Computed values

Task: estimate the HSE06+D3 result for Ga2SnGeS6 in Fdd2 (remark: D3 may have made this false; it relaxed far from the starting structure).
Answer: calculated bandgap energy 2.40 eV

Task: estimate the BLYP result for rocksalt BrLi.
Answer: highest vibrational frequency at Γ including longitudinal-transverse optical splitting 302 cm^-1 and ωLO(Γ) 302 cm^-1
Experiment gives it a zone-centre LO phonon of 324 cm⁻¹.

Q: What does DFT-r2SCAN give for reedmergnerite (BNaO8Si3)?
A: The calculated bandgap energy is 6.00 eV.

Task: estimate the BLYP result for L12-ordered CrPt3.
Answer: formation energy -0.26 eV/atom

Task: estimate the PBE+D3 result for Al2Co3O12Si3 in Ia-3d (remark: D3 may have made this false).
Answer: bulk modulus B 174 GPa

Q: What does DFT-r2SCAN give for filled skutterudite Fe4LaSb12?
A: The binding energy per atom relative to free atoms is 3.26 eV/atom.

Q: What does MACE-MPA-0 (a learned potential that was trained on PBE), at its own relaxed structure and not DFT's give for GdPt in Pnma?
A: The formation energy is -1.24 eV/atom.
When it is measured, the formation enthalpy is -218.6 kJ/mol (powder, direct synthesis calorimetry).

Task: estimate the HSEsol result for α-FeP4 in P2_1/c.
Answer: calculated smallest direct gap 2.12 eV
As measured, it has a band gap of 0.32 eV (monoclinic, 300 K, thermal gap, twice the resistivity activation energy, resistivity vs temperature).

Task: estimate the PET-OMat, harmonic, on a structure that the potential relaxed and DFT didn't result for FePS3 in C2/m (remark: without LO-TO splitting).
Answer: highest Γ-point phonon frequency 550 cm^-1
Measurements on it find a highest zone-centre phonon of 580 cm⁻¹ (at room temperature, by Raman scattering, on a single crystal).

Q: What does LAK give for AlB2-type B2Sc in P6/mmm?
A: The shear modulus (isotropic average) is 210 GPa, the polycrystalline Young's modulus E is 467 GPa, the polycrystalline Poisson's ratio ν is 0.110, the C11 is 526 GPa, the C12 is 46.3 GPa and the C13 is 64.4 GPa.
When it is measured, the Young's modulus is 480 GPa (experiment quoted from Levchenko et al.).

Q: What does MACE-MPA-0 (a learned potential that was trained on PBE), at its own relaxed structure and not DFT's give for antifluorite Li2S in Fm-3m?
A: The formation energy is -1.34 eV/atom.
As measured, it has a formation enthalpy of -445.6 kJ/mol.

Task: estimate the LAK result for frankdicksonite (BaF2).
Answer: long-wavelength transverse optical (TO) phonon frequency 193 cm^-1
In the lab, BaF2 (Fm-3m) shows a zone-centre TO phonon of 184 cm⁻¹ (fluorite, 298 K).